{"formula": "wurtzite zinc telluride", "sg": "No. 186", "xc": "BLYP", "V/N [Å³ per atom]": 32.6, "measured": "volume 27.59 Å³/atom (diffraction)"}
{"formula": "Sr3Mg2CoO6", "sg": "C2", "xc": "SCAN+rVV10", "theoretical band gap Eg [eV]": 1.39}
{"formula": "CaLaIr intermetallic", "sg": "No. 156", "xc": "PBEsol", "remark": "without LO-TO splitting", "ω_max(Γ) [cm-1]": 184}
{"formula": "AlB2-type zirconium diboride", "xc": "PBEsol", "density of electronic states g(E) within roughly 0.2 eV on either side of the Fermi level [states/eV per atom]": 0.105}
{"formula": "Hf₂Sn₂SeS", "sg": "No. 99", "xc": "LDA", "remark": "without LO-TO splitting", "ω_max(Γ) [cm-1]": 280}
{"formula": "Si₂CN₄", "sg": "No. 41", "case": "+1% (001) biaxial strain", "xc": "r²SCAN+D4", "V/N [Å³ per atom]": 13.3}
{"formula": "Cs₃O₄F", "sg": "No. 139", "xc": "SevenNet-l3i5 (machine-learned potential)", "V/N [Å³ per atom]": 26.1}
{"formula": "zinc cadmium selenide ZnCdSe₂", "sg": "No. 156", "case": "periodic 4/4 multilayer", "xc": "PET-OMAD-S+D3(BJ) (machine-learned potential)", "average κL at room temperature [W m-1 K-1]": 2.749, "phonon thermal conductivity κph in the plane normal to c at room temperature [W m-1 K-1]": 3.062, "lattice thermal conductivity parallel to c (300 K) [W m-1 K-1]": 2.123, "κl,avg (300 K, no isotope scattering) [W m-1 K-1]": 2.804}